Simulation summary

Within PBE+D3(BJ), ordered Sn$_{0.5}$Si$_{0.5}$O$_2$ [Cmmm] (biaxial ε$_∥$ = -1.5% on (010) ≡ {110}_tet) is found to have a calculated maximum bandgap in the neighbourhood of the Fermi energy of 2.121 eV and a calculated ε(lowest unoccupied) − ε(highest occupied) of 2.121 eV. C substituting for N (site 2 of 4) in N$_8$Sc$_7$Y [P2/m] (1/16 substitution) was studied in DFT (PBEsol), where its energy of substitution equals 4.12 eV. Within DFT (PBE), a (0 1 0)-oriented AsNbPTa surface [Imm2] (6.9-Å-thick slab) is found to have a D(E) averaged from about 0.2 eV below to about 0.2 eV above E$_F$ of 0.527 states/eV per atom. a (11-20)-oriented HfRu$_2$Sb$_2$Zr surface [R3m] (6.6-Å-thick slab) was studied in DFT (PBEsol) (remark: doubtful: the cell's symmetry or starting geometry may have kept it from a lower structure), where its average nearest-neighbor distance ⟨d$_{NN}$⟩ equals 2.608 Å, its slab thickness d between the centres of the outermost atoms equals 4.574 Å and its minimum interatomic distance equals 2.560 Å. Within DFT (PBE), a (1 0 0)-oriented O$_2$Zr surface [P4$_2$/nmc] (3.6-Å-thick slab) is found to have a γ$_{surf}$ of 0.76 J m-2. As measured, O2Zr (tetragonal, P42/nmc) has a mean surface energy of 0.9 J/m² (powder, nanostructure, surface enthalpy, nanocrystalline, area from XRD crystallite size, oxide melt solution calorimetry). Within DFT (PBE), Ag substituting for Cu in CuLa$_2$O$_4$ [Cmce] (1/4 substitution) is found to have a D(E) averaged from about 0.4 eV below to about 0.4 eV above E$_F$ of 0.141 states/eV per atom. A neutral Li vacancy defect in Cu$_3$LiO$_2$ [R-3m] (24-atom simulation cell, with respect to the elemental phases) was studied in DFT (PBEsol), where its formation energy equals 2.63 eV. Within DFT (PBE), a (0001)-oriented Ga$_3$Y surface [P6$_3$/mmc] (9.0-Å-thick slab) is found to have a work function Φ of 3.61 eV. Within GFN1-xTB (tight binding), Sb substituting for Ti in TiMoS4 [P-6m2] (1 in 4) (remark: doubtful: it relaxed to a cell whose proportions differ from the given one's by over 8%) is found to have a D(E) averaged from about 0.4 eV below to about 0.4 eV above E$_F$ of 0.313 states/eV per atom. P substituting for S (site 3 of 3) in HfTi4S3Se7 [P3m1] (11.1% P) was studied in r²SCAN+D3(BJ), where its D(E) averaged from about 0.4 eV below to about 0.4 eV above E$_F$ equals 0.233 states/eV per atom. Within DFT (r2SCAN), Fe substituting for Ti in NiAs-type AsTi [P6$_3$/mmc] (-0.8% biaxial strain in the (0001) plane, 1/18 doping) is found to have a D(E) averaged from about 0.4 eV below to about 0.4 eV above E$_F$ of 0.690 states/eV per atom, a DOS spin polarization near E$_F$ of -4.37 %, a M$_{tot}$ per cell of 3.378 μ_B and a largest on-site spin moment of 2.801 μ_B. A neutral Mo vacancy defect in MoN$_4$Nb$_2$Ti [P-3m1] (32-atom simulation cell, with respect to the elemental phases) was studied in MACE-MPA-0 (machine-learned potential), where its formation energy equals 1.45 eV. AlNbO$_4$ [Cmc2$_1$] was studied in DFT (PBE), where its density ρ equals 4.135 g/cm3, its average nearest-neighbor distance ⟨d$_{NN}$⟩ equals 1.842 Å, its unit-cell edge length a equals 3.591 Å, its unit-cell parameter b equals 16.26 Å, its unit-cell edge length c equals 5.060 Å and its mean interatomic distance between niobium and its 5 nearest neighbouring atoms equals 1.964 Å. a (1 1 0)-oriented chalcopyrite InLiTe$_2$ surface (6.9-Å-thick slab) was studied in DFT (PBEsol), where its VBM depth below vacuum equals 5.43 eV. Ag substituting for Li (13-fold site) in Li$_2$Si [R-3m] (dopant: Ag, 25%) was studied in DFT (PBEsol), where its D(E) averaged from about 0.4 eV below to about 0.4 eV above E$_F$ equals 0.199 states/eV per atom. a (1 1 0)-oriented zinc-blende Si$_{0.5}$Ge$_{0.5}$ surface (film thickness: 17.7 Å, termination: H) was studied in DFT (PBEsol), where its VBM depth below vacuum equals 4.37 eV. Cd$_2$HgS$_5$Zn$_2$ [R3m] was studied in MACE-MPA-0 (machine-learned potential) (remark: without LO-TO splitting), where its highest-frequency Γ mode without LO–TO splitting equals 306 cm^-1. A nanosheet of ordered Hf$_{0.5}$Zr$_{0.5}$Se$_2$ [P2/c] (2-layer slab) was studied in PET-OMAD-S+D3(BJ) (machine-learned potential), where its cleavage energy E$_{cl}$ equals 0.78 J m-2. A neutral In-on-Sb antisite in InSb (32-atom supercell, Sb-rich conditions) was studied in SevenNet-0 (machine-learned potential), where its formation energy equals 0.99 eV. Within DFT (PBEsol), a (1 0 0)-oriented BrClTi surface [P4/nmm] (6.9-Å-thick slab) is found to have a largest on-site spin moment of 1.649 μ_B. Al2O3 [R3m] was studied in HSE06@PBE, where its calculated smallest direct gap equals 5.707 eV. Experimentally, Al2O3 (R-3c) has a band gap of 8.8 eV. Within PET-OMat-S (machine-learned potential), AgIn$_5$Li$_2$ [I4/mmm] is found to have a volume of 22.1 Å³/atom. Within DFT (PBE), neutral O at an interstitial site in AlN$_3$ScY [C2/m] (36-atom supercell) is found to have a largest atomic shift in the host crystal of 0.360 Å. Within MS2, 3R-NbSe$_2$ is found to have a D(E) averaged from about 0.2 eV below to about 0.2 eV above E$_F$ of 0.848 states/eV per atom and a mean Fermi speed of 2.621 10⁵ m/s.